DFT results

Task: estimate the DFT-r2SCAN result for Ti₃Sn₂ (space group R3̄m, No. 166).
Answer: calculated band gap Eg 0.00 eV

Task: estimate the DFT-HSE06 result for Hg₂Se (space group C2/c, No. 15).
Answer: calculated band gap Eg 0.00 eV

Task: estimate the DFT-HSE06 result for cubic Rb₂KScF₆.
Answer: calculated band gap Eg 8.79 eV

Q: What does r2SCAN+U+rVV10 give for K₃Fe₂Cl₉ (space group R3m, No. 160)?
A: The calculated band gap Eg is 2.18 eV.

Q: What does DFT-HSE06 give for TlZnVO₄ (space group P6₃, No. 173)?
A: The calculated band gap Eg is 4.59 eV.

Q: What does DFT-r2SCAN give for La₂Ni₂Zn₁₅ (space group R3̄m, No. 166)?
A: The calculated band gap Eg is 0.00 eV.

Task: estimate the DFT-HSE06 result for RbBaPdS₇ (space group C2/m, No. 12).
Answer: calculated band gap Eg 1.64 eV

Task: estimate the DFT-PBE result for titanium(III) oxyfluoride (space group Pmmn, No. 59).
Answer: calculated band gap Eg 0.00 eV

Task: estimate the r2SCAN+U+rVV10 result for Ni(OH)₄ (space group Aea2, No. 41).
Answer: calculated band gap Eg 0.93 eV

Task: estimate the GW (G0W0@r2SCAN) result for RbSb (space group P3121) (start: r²SCAN).
Answer: calculated band gap Eg 1.74 eV
As measured, RbSb (phase not stated) has a band gap of 0.88 eV.

Q: What does DFT-HSE06 give for MgGa₂Te₂Br₂ (space group P3m1, No. 156)?
A: The calculated band gap Eg is 2.18 eV.

Task: estimate the DFT-HSE06 result for LiB₂O₂N (space group I4̄m2, No. 119).
Answer: calculated band gap Eg 6.84 eV

Q: What does r2SCAN+rVV10 give for radium telluride (space group P6₃/mmc, No. 194)?
A: The calculated band gap Eg is 2.31 eV.

Q: What does r2SCANh give for Sr₂CaWO₆ (space group Fm3̄m, No. 225)?
A: The calculated band gap Eg is 4.11 eV.
Experimentally, Sr2CaWO6 (P21/c) has an optical gap of 3.6 eV (at room temperature, from the onset of optical absorption).

Q: What does r2SCANh give for Li4MgWO6 (space group C2)?
A: The calculated band gap Eg is 4.73 eV.

Q: What does r2SCAN+rVV10 give for PbGe₇Te₈ (space group R3m, No. 160)?
A: The calculated band gap Eg is 0.63 eV.

Q: What does DFT-HSE06 give for RbGaSn₂S₆ (space group P1, No. 1)?
A: The calculated band gap Eg is 3.05 eV.

Q: What does r2SCAN+rVV10 give for KPa(BO3)2 (space group R-3)?
A: The calculated band gap Eg is 3.53 eV.

Q: What does r2SCAN+U+rVV10 give for CdI2-type cobalt(II) iodide?
A: The calculated band gap Eg is 2.00 eV.

Task: estimate the r2SCAN+rVV10 result for NiCoPS₃ (space group Pmn2₁, No. 31).
Answer: calculated band gap Eg 0.63 eV

Task: estimate the DFT-HSE06 result for HgIO₃ (space group C2/m, No. 12).
Answer: calculated band gap Eg 3.22 eV

Q: What does r2SCAN+rVV10 give for KTlTeCl₆ (space group P312, No. 149)?
A: The calculated band gap Eg is 2.45 eV.

Task: estimate the DFT-HSE06 result for Mn₇Zr₂S₁₁ (space group C2/m, No. 12).
Answer: calculated band gap Eg 1.48 eV

Task: estimate the r2SCAN+rVV10 result for Cs₂AgCuO₄ (space group Amm2, No. 38).
Answer: calculated band gap Eg 1.39 eV